Simulation summary

With r2SCAN, we obtain for titanium gallium boride (TiGaB) (space group No. 187) ((0001)-plane biaxial strain: +0.5%) an atomic volume of 12.3 Å³ per atom.
With PBEsol, we obtain for scandium indium aluminum nitride (ScIn2AlN4) (space group No. 65) (P = 6 GPa) (remark: without LO-TO splitting) a top zone-centre optical mode of 672 cm⁻¹.
Calculations on RuCo3Al4 intermetallic (space group No. 123) with HSE06 yield a formation energy of -0.55 eV atom⁻¹.
Calculations on barium silver gold telluride (BaAgAuTe2) (space group No. 67) with HSE06 yield a mass density of 7.569 g/cm^3, a mean nearest-neighbour (NN) spacing of 2.876 angstrom, a lattice constant a of 6.345 angstrom, a b-axis length of 15.33 angstrom, a unit-cell parameter c of 6.292 angstrom and an average Te-site bond length (first coordination sphere) of 2.596 angstrom.
Calculations on Sr2CaAl intermetallic (space group No. 99) with r2SCAN (remark: without LO-TO splitting) yield a top zone-centre optical mode of 196 cm⁻¹.
With PBEsol, we obtain for B4P3Sb (space group Amm2) an atomic volume of 13.1 Å³ per atom.
With PBEsol+DMFT, we obtain for zinc cobalt nitride (Zn3CoN) (space group No. 123) (-2% [001] uniaxial strain) a maximum long-time d-shell magnetic moment in the paramagnetic phase of 0.346 μB, a largest equal-time local magnetic moment of any d shell of 1.448 μB and a quasiparticle mass enhancement of 1.502.
With PET-MAD-S 1.6 (machine-learned potential), we obtain for CdZn3Se2Te2 (space group No. 6) ((010)-plane biaxial strain: -1.2%) a strain energy of 2.483 meV atom⁻¹ and an average in-plane normal stress (+ tensile, − compressive) of -1.185 GPa.
Calculations on HgZnTe2 (space group R3m) with Stillinger-Weber (force field) yield an atomic volume of 30.9 Å³ per atom.
With LDA, we obtain for HgZn3S3Se (space group R3m) a formation energy of -0.66 eV atom⁻¹.
Measurements on CaNi2Si (P63/mmc) find a volume of 17.16 Å³/atom (diffraction). With r2SCAN, we obtain for calcium nickel silicide (CaNi2Si) (space group No. 194) an atomic volume of 16.7 Å³ per atom.
With LDA, we obtain for magnesium mercury zinc oxide (MgHg2Zn2O5) (space group No. 160) (remark: doubtful: it includes the strain energy of another functional's geometry) a formation energy of -1.30 eV atom⁻¹.